{"compound": "monoclinic BaTlInAs2", "space_group": "C2/m, No. 12", "method": "r2SCAN+rVV10", "calculated direct band gap [eV]": 0.72, "calculated energy gap including spin-orbit interaction [eV]": 0.10}
{"compound": "tetragonal NiPd5Te", "space_group": "P4/mmm, No. 123", "method": "r²SCAN", "Ni-projected spin moment magnitude from a calculation with spin-orbit coupling [μ_B]": 1.35}
{"compound": "tetragonal VAgAu2", "space_group": "P4/mmm, No. 123", "method": "r²SCAN", "interband ε2 at 0.5 eV": 57, "interband ε2 at 0.75 eV": 49, "interband ε2 at 1 eV": 43, "interband ε2 at 1.25 eV": 38, "interband ε2 at 1.5 eV": 38, "interband ε2 at 2 eV": 22}
{"compound": "rhombohedral MnTe2", "space_group": "R-3m, No. 166", "method": "r2SCAN+rVV10", "mean atomic volume [A^3/atom]": 26.9, "experiment": "MnTe2 (Pa-3): volume = 27.89 Å³/atom (diffraction)"}
{"compound": "tetragonal Th2N2Te", "space_group": "I4/mmm, No. 139", "method": "r²SCAN", "conduction-band density-of-states effective mass [mₑ]": 0.81, "effective density of states for electrons at T = 300 K [cm^-3]": 1.8e+19, "E_CB2 − E_CB1 [eV]": 0.46, "mh [mₑ]": 0.51, "hole DOS mass mdh [mₑ]": 1.6, "Nv at 300 K [cm^-3]": 5.1e+19}
{"compound": "tetragonal ZrPt9In2", "space_group": "P4/mmm, No. 123", "method": "r²SCAN", "average atomic basin volume of zirconium from Bader analysis [Å3]": 11.3, "average atomic basin volume of platinum from Bader analysis [Å3]": 17.5, "average atomic basin volume of indium from Bader analysis [Å3]": 12.9}
{"compound": "cubic HfTiMnIr", "space_group": "F-43m, No. 216", "method": "r²SCAN", "average atomic basin volume of hafnium from Bader analysis [Å3]": 12.4, "average atomic basin volume of titanium from Bader analysis [Å3]": 9.5, "average atomic basin volume of manganese from Bader analysis [Å3]": 14.8, "average atomic basin volume of iridium from Bader analysis [Å3]": 24.3}
{"compound": "MgCdCr4Se8", "space_group": "F-43m", "method": "r²SCAN", "Nv at 300 K [cm^-3]": 2.6e+20, "splitting between the top valence band and the next same-spin band [eV]": 0.00, "separation of the valence-band edges of the two spin channels [eV]": 0.11}
{"compound": "tetragonal Co4Ni4Pt5", "space_group": "I4/m, No. 87", "method": "r²SCAN", "local magnetic moment on Co [μ_B]": 2.16, "local magnetic moment on Ni [μ_B]": 0.86}
{"compound": "monoclinic ScPuCl6", "space_group": "C2/m, No. 12", "method": "r2SCAN+rVV10", "[10−1]-direction electron mass [mₑ]": 3.3}
{"compound": "monoclinic K3Y2InS6", "space_group": "C2/m, No. 12", "method": "r2SCAN+rVV10", "a-axis electron effective mass [mₑ]": 0.50, "electron effective mass along b [mₑ]": 0.50, "me* (⊥ ab) [mₑ]": 27}
{"compound": "orthorhombic C2H12F6N2Si", "space_group": "Pnnm, No. 58", "method": "r2SCAN+rVV10", "elastic constant C11 [GPa]": 30.4, "elastic constant C12 [GPa]": 15.8, "elastic constant C13 [GPa]": 11.5, "elastic constant C22 [GPa]": 28.2, "elastic constant C23 [GPa]": 15.7, "elastic constant C33 [GPa]": 19.8}
{"compound": "orthorhombic PrFe(CN)6·4H2O", "space_group": "Cmcm, No. 63", "method": "r2SCAN+rVV10 shifted to the HSE06 gap", "remark": "4f levels left out", "direct-transition absorption onset at α = 1 × 10⁴ cm⁻¹ [eV]": 3.13, "calculated absorption threshold measured from the band-gap energy [eV]": 0.19, "direct-transition absorption onset at α = 10 × 10⁴ cm⁻¹ [eV]": 4.65, "optical absorption coefficient for vertical transitions at a wavelength of 589 nm [per μm]": 0.00, "limiting efficiency of a 0.5-micrometre-thick solar cell based on the direct absorption spectrum [%]": 1.3}
{"compound": "tetragonal NbIr4Zn3", "space_group": "P4/mmm, No. 123", "method": "r²SCAN", "E_form [eV atom⁻¹]": -0.43}
{"compound": "LiPbAcS3", "space_group": "P21/m", "method": "r2SCAN+rVV10 shifted to the HSE06 gap", "principal index of refraction at λ = 589 nm with vibration direction 26° from c": 2.71, "n (λ = 589 nm, E at 16° to a)": 2.73, "nb(589 nm)": 2.73}
{"compound": "SrWF6", "space_group": "P-1", "method": "r2SCAN+U", "W 5d orbital occupancy per atom": 3.3, "VBM-referenced center of mass of the occupied W 5d partial DOS [eV]": -3.85, "F 2p orbital occupancy per atom": 5.6, "VBM-referenced center of mass of the occupied F 2p partial DOS [eV]": -4.81}